Simulation summary

| compound | space group | case | theory | calculated E_g [eV] | observed |
|---|---|---|---|---|---|
| Hf1 O2 | Pca2_1 | - | rev-vdW-DF2 | 4.37 | Hf1 O2 (monoclinic, P21/c): band gap = 5.7 eV |
| Al6 Ga1 In1 N8 | Pm | -2.4% uniaxial strain along [010] | HSE06@PBE | 3.65 | - |
| Ge1 N4 Si2 | P2_1/m | +0.8% biaxial strain in the (001) plane | PBE+D3 | 3.45 | - |
| rock-salt ScN | Fm-3m | -1% biaxial strain in the (001) plane | GGA-PBE | 0.00 | unstrained ScN (rock salt, Fm-3m): band gap = 1.2 eV (ARPES) |
| As1 Cl2 Cs1 Sr2 | P-6m2 | +1.5% shear strain between [0001] and [1-100] | HSE06@PBE | 1.17 | - |
| Ga5 In1 Se6 | Cm | - | r2SCAN+D3(BJ) | 1.26 | - |
| As5 Ga3 In3 P1 | Pmm2 | +0.75% uniaxial strain along [001] | PBEsol0 | 1.48 | - |
| Au1 Cd4 Cu1 Li2 | R3m | - | GGA-PBE | 0.00 | - |
| In4 S1 Se3 | Pm-3m | - | GGA-PBEsol | 0.00 | - |
| Ge2 Pb1 | P3m1 | on the lattice of SnGe2 | r²SCAN | 0.00 | - |
| KCu2NbSe4 | Ama2 | at 4 GPa | SCAN | 1.48 | - |
| Ge4S2SeTe | Pm | +1% biaxial strain in the (001) plane | GW (G₀W₀@PBEsol) | 1.00 | - |